Calculated properties

With PBEsol, we obtain for Al3O6Sc (space group Cm, No. 8) (+1.2% (100) biaxial strain) a hole effective mass (harmonic mean over directions) of 4.079 m0, a strain energy per atom of 2.572 meV/atom and an average in-plane stress (σxx + σyy)/2 (tensile > 0) of 3.456 GPa. With r2SCAN+rVV10, we obtain for C6Zn (space group P6/mmm, No. 191) a volume per atom of 14.6 Å^3/atom. With PBEsol, we obtain for VTa2NbS8 (space group Pmmm) (-2% biaxial strain in the (001) plane) (remark: doubtful) a strain energy per atom of 14.76 meV/atom. With SevenNet-l3i5+D3(BJ) (machine-learned potential), we obtain for In6O12W (space group R-3, No. 148) (under uniaxial strain of +1% in the [1-100] direction) a volume per atom of 12.7 Å^3/atom. In the lab, unstrained In6O12W (R-3) shows a volume of 12.19 Å³/atom (diffraction). With PBE, we obtain for Cs2HfF6 (space group Fm-3m) (at 5 GPa) (remark: doubtful) a hole effective mass (harmonic mean over directions) of 6.095 m0. Calculations on Au2CuIS3Te (space group Cm, No. 8) (lattice parameters set to CuAg2TeS3I values) with PBE yield an average nearest-neighbour interatomic distance of 2.382 Å and a mean bond length between the Au site and its 6 nearest neighbours of 2.904 Å. Calculations on CsInMo2O8 (space group P-3m1, No. 164) with PBEsol yield a calculated smallest direct gap of 4.162 eV. With PBE, we obtain for ordered YTa0.5Nb0.5O4 (space group C222, No. 21) (under uniaxial strain of +1.2% in the [001] direction) a strain energy per atom of 0.716 meV/atom and a uniaxial normal stress (compression negative) of 1.345 GPa. With r2SCAN, we obtain for corundum-type In2O3 (space group R-3c) (remark: doubtful: it includes the strain energy of another functional's geometry) a ΔEf of -1.82 eV atom⁻¹. As measured, it has a formation enthalpy of -925.92 kJ/mol, or -1.9193 eV/atom (α, 298 K). With r2SCAN, we obtain for GeSb2Se4 (space group I-4m2) (at 1.5 GPa) a cell parameter a of 5.651 Å, a lattice constant c of 11.15 Å, a mass per unit volume of 5.898 g cm⁻³, an average nearest-neighbour interatomic distance of 2.793 Å, a minimum first-shell distance around Se of 2.752 Å and a maximum distance from Se to its first-shell neighbors of 2.834 Å. With PBE, we obtain for thallium tetrachlorozincate (space group P2_1, No. 4) a calculated energy band gap of 3.92 eV. With r2SCAN, we obtain for Ge3HfNb2O9 (space group P4mm, No. 99) an electronic DOS in a window of about ±0.4 eV centered on the Fermi energy of 0.224 states/eV per atom. Calculations on ideal β-cristobalite germanium dioxide with PBEsol (remark: doubtful: it includes the strain energy of another functional's geometry) yield a ΔEf of -1.31 eV atom⁻¹. Measurements on GeO2 (phase not stated) find a formation enthalpy of -580 kJ/mol (298 K). Calculations on rock-salt BaS (space group Fm-3m) (+2% uniaxial strain along [110], other dimensions held) with PW91 yield a calculated smallest direct gap of 2.305 eV. When unstrained BaS (NaCl type, Fm-3m) is measured, the smallest direct gap is 3.94 eV (single crystal, 2 K, direct gap at X point). Calculations on an ultrathin sheet of ReSeTe with vdW-DF (remark: doubtful) yield an E_vac − EF of 3.62 eV. With PBE, we obtain for Cl12Cs4GeTi (space group R-3m, No. 166) an elastic modulus C33 of 15.37 GPa, an elastic modulus C44 of 4.00 GPa, a ν_VRH of 0.285, an aggregate compressional wave velocity VP of 2.194 km s⁻¹, a polycrystalline transverse sound velocity of 1.203 km s⁻¹ and a Debye temperature from elastic constants of 124.4 K. Calculations on silica (space group P4_12_12, No. 92) (P = 4 GPa) with PBE0@PBE yield a calculated smallest direct gap of 8.632 eV. Experiment gives SiO2 (P42/mnm) at ambient pressure an optical gap of 8.75 eV (single crystal, 290 K, optical absorption threshold). Calculations on ordered TiI1.5Br1.5 (space group Pm, No. 6) with LDA (remark: doubtful) yield an electronic DOS in a window of about ±0.2 eV centered on the Fermi energy of 0.653 states/eV per atom. Calculations on ordered Cd0.5Zn0.5Te (space group P3m1, No. 156) with r2SCAN yield a volume per atom of 31.6 Å^3/atom. Calculations on Ca4Co4GeSi2 (space group Cmcm, No. 63) with PBE yield a volume per atom of 19.2 Å^3/atom. With PBEsol, we obtain for Al2BN3 (space group P6_3mc, No. 186) (P = 4 GPa) a volume per atom of 8.8 Å^3/atom. Calculations on Nb2TiWS8 (space group Cm) with HSE06 yield a calculated energy band gap of 0.00 eV. With PBE, we obtain for Co2ZrSi2 (space group I4/mmm) (remark: doubtful: it includes the strain energy of another functional's geometry) a ΔEf of -0.79 eV atom⁻¹. With PBEsol, we obtain for Ge6SeTe5 (space group Cm, No. 8) (under biaxial strain of +2% in the (001) plane, other dimensions fixed) a hole effective mass (harmonic mean over directions) of 0.182 m0.